L10 CoPt in P4/mmm, +2.25% shear strain between [100] and [001]
functional: r2SCAN meta-GGA
electronic density of states near the Fermi level (within about 0.2 eV): 0.757 states/eV per atom
average Fermi velocity: 4.503 10⁵ m/s
electron spin polarization in an energy window around E_F: -60.72 %
max. atomic spin moment m_s: 2.169 μB
strain energy: 2.733 meV per atom
shear component of the stress tensor: 2.833 GPa
expt.: CoPt (P4/mmm): ordered moment = 1.7 μB (for Co, on a powder)